DFT results

Task: estimate the HSE06@PBE result for SnGeSiN4 (Pm) (-2.4% biaxial strain in the (100) plane).
Answer: calculated lowest direct bandgap 3.025 eV

Q: What does HSE give for Sc2InN3 (Immm) (-2.4% biaxial strain in the (001) plane)?
A: The calculated lowest direct bandgap is 2.694 eV.

Q: What does mBJ give for HfZrTi2O8 (C222)?
A: The calculated lowest direct bandgap is 3.174 eV.

Q: What does HSE06@PBE give for ordered In0.5Al0.5N (P3m1) (+2.4% shear strain between [1-100] and [0001])?
A: The calculated lowest direct bandgap is 1.233 eV.
In experiments on In0.5Al0.5N (alloy, wurtzite, P63mc), the optical gap is 2.56 eV (film, sputtered on sapphire, degenerate n-type 10^20-10^21 cm-3, Burstein-Moss shifted).

Task: estimate the RPBE result for Ba2ZrSnO6 (Fm-3m) (-1.5% uniaxial strain along [111]).
Answer: calculated lowest direct bandgap 3.898 eV
As measured, unstrained BaZr0.5Sn0.5O3 (alloy, Pm-3m) has a band gap of 4.2 eV (UV-vis diffuse reflectance at room temperature).

Q: What does rVV10 give for bismuth oxybromide (BiOBr) (Pnma)?
A: The calculated lowest direct bandgap is 2.748 eV.
In experiments on BiOBr (P4/nmm), the smallest direct gap is 3.0 eV (293 K, optical absorption).

Task: estimate the LDA result for tetragonal lanthanum vanadate (I4_1/amd).
Answer: calculated lowest direct bandgap 2.977 eV

Q: What does HSE06@PBE give for InGa3Al2As6 (C2) (+1.8% shear strain between [001] and [010])?
A: The calculated lowest direct bandgap is 1.118 eV.